Computed values

- rhombohedral FePbF₆ (space group #148): PBEsol volume 18.6 Å³ per atom
- As2S3 (space group Pnma): PET-OMat-S+D3(BJ) (machine-learned potential) volume 21.0 Å³ per atom [experiment: As2S3 (P21/c): volume 23.38 Å³/atom (diffraction)]
- ScMg2 (space group Cmcm): PBEsol volume 22.5 Å³ per atom
- orthorhombic W₃Nb (space group #25): HSE06 volume 16.5 Å³ per atom
- tetragonal Al₄As₂PSb (space group #82): r2SCAN volume 23.7 Å³ per atom
- rhombohedral InGa₄P₅ (space group #160), -1% axial strain in the [0001] direction: SG4 volume 20.9 Å³ per atom
- cubic PdPt₃Al₈ (space group #221): PBEsol volume 17.0 Å³ per atom
- cubic RhAsSe (space group #198), under biaxial strain of +1.5% in the (111) plane: PBEsol volume 17.6 Å³ per atom
- tetragonal RbNaZnO₂ (space group #107): SevenNet-l3i5 (machine-learned potential) volume 20.7 Å³ per atom
- cubic V₃CuN (space group #221): optB86b-vdW volume 11.7 Å³ per atom
- trigonal Y₃ScC₂Te₂ (space group #156): r2SCAN volume 21.4 Å³ per atom
- SrPdZnAl2 (space group I4mm): PBEsol volume 20.0 Å³ per atom
- Ba2ZrTiSe6 (space group Fm-3m): TM volume 26.9 Å³ per atom
- RhCu3 (space group Cmmm): rSCAN volume 12.2 Å³ per atom
- AlBP2 (space group Pmn21), +0.75% uniaxial strain along [100]: PBEsol volume 15.6 Å³ per atom
- monoclinic Pb₂SiGe₃ (space group #8): r2SCAN volume 27.8 Å³ per atom
- LiZrIrSn (space group F-43m): r2SCAN volume 16.8 Å³ per atom
- trigonal InGaAlN₃ (space group #156), -1% axial strain in the [0001] direction: r2SCAN volume 12.4 Å³ per atom
- B1 strontium telluride: PET-OMat-S+D3(BJ) (machine-learned potential) volume 36.3 Å³ per atom
- hexagonal V₂InN (space group #194): MACE-MPA-0 (machine-learned potential) volume 12.9 Å³ per atom
- InGaO3 (space group Cmc21), +1.5% uniaxial strain along [100]: r²SCAN+D3(BJ) volume 12.3 Å³ per atom [experiment: unstrained InGaO3 (P63/mmc): volume 11.42 Å³/atom (diffraction)]
- triclinic CsGaGeBrCl₅ (space group #1): PBEsol volume 32.3 Å³ per atom
- SrMgBr2 (space group R-3m): LDA volume 40.6 Å³ per atom
- monoclinic LaSeO₃Cl (space group #11): r²SCAN+D4 volume 23.3 Å³ per atom
- LaAgCuZn3 (space group Amm2): HSE06 volume 18.6 Å³ per atom
- orthorhombic NbW₃Mo₆ (space group #38): r2SCAN volume 15.9 Å³ per atom
- tetragonal Ti₂W₂GeSi (space group #99): MACE-MPA-0 (machine-learned potential) volume 15.8 Å³ per atom
- tetragonal Sn₃Ge₂C (space group #119), -2% axial strain in the [001] direction: LDA volume 23.4 Å³ per atom
- tetragonal HfCo₂B₂ (space group #139): r²SCAN+rVV10 volume 9.9 Å³ per atom
- orthorhombic MgZrCo (space group #63), P = 9 GPa: optB88-vdW volume 16.7 Å³ per atom
- tetragonal VMn₂ (space group #139): MACE-MPA-0 (machine-learned potential) volume 11.9 Å³ per atom
- orthorhombic Cd₃ZnTe₄ (space group #38), +1.5% axial strain in the [100] direction: PBE0-1/3 volume 33.5 Å³ per atom